[r2SCAN+rVV10] trigonal As2Ga2MgS4 (P-3m1): volume = 21.8 Å³/atom
[r2SCAN meta-GGA] tetragonal Cu2P4Sr (I4/mmm): volume = 18.5 Å³/atom
[r2SCAN meta-GGA] tetragonal Ge2Rh2Y (I4/mmm): volume = 17.4 Å³/atom [observed: volume = 17.18 Å³/atom (diffraction)]
[r2SCAN meta-GGA] rhombohedral HLiPt (R-3m): volume = 10.2 Å³/atom
[r2SCAN+rVV10] orthorhombic SrCl2 (strontium dichloride) (Pnma): volume = 29.4 Å³/atom [observed: SrCl2 (Fm-3m): volume = 28.30 Å³/atom (diffraction)]
[r2SCAN+rVV10] CsKI2 (Fm-3m): volume = 42.9 Å³/atom
[r2SCAN meta-GGA] ThRuI (P-3m1): volume = 31.9 Å³/atom
[r2SCAN+D4] monoclinic BrClP2S2 (Pm): volume = 28.3 Å³/atom
[r2SCAN+rVV10] tetragonal ordered Ga0.5Al0.5Cl2 (I4_1/a): volume = 25.9 Å³/atom
[r2SCAN meta-GGA] rhombohedral Al3O7V (R3): volume = 10.5 Å³/atom
[r2SCAN+D4] tetragonal BrF4NO (I4cm): volume = 14.6 Å³/atom
[r2SCAN meta-GGA] tetragonal Cd4GaPd3 (I4/mcm): volume = 17.8 Å³/atom